Computed values

PBEsol predicts that rhombohedral barium titanate has a unit cell dimension a of 5.658 Å and a c-axis lattice parameter of 6.955 Å. As measured, BaTiO3 (R3m) has a = 5.654, c = 6.954 Å (diffraction). rev-vdW-DF2 predicts that zinc silicon nitride (ZnSiN2) (R-3m, no. 166) has a directionally averaged hole effective mass (harmonic mean) of 0.684 mₑ. PBE predicts that AlIn2P2As (Cm) has a calculated band gap of 0.76 eV. r2SCAN+rVV10 gives a 2D form of Mo1 Se4 Ta1 (Cm, no. 8) (2L) a DOS within ~0.2 eV of E_F of 0.522 states/eV per atom. r2SCAN gives half-Heusler lithium zinc arsenide (F-43m, no. 216) a cell volume per atom of 17.2 A^3/atom. PBE gives As2 Li1 Sn2 (C2/m, no. 12) a cell volume per atom of 24.1 A^3/atom. PET-OMAD-S+D3(BJ) (machine-learned potential) predicts that a 2D form of S3 Se1 W2 (Pmn21, no. 31) (2L) has a cleaving energy of 0.96 J m⁻². r2SCAN gives Co1 Ni1 Si1 (Pmn21, no. 31) a DOS within ~0.4 eV of E_F of 0.725 states/eV per atom.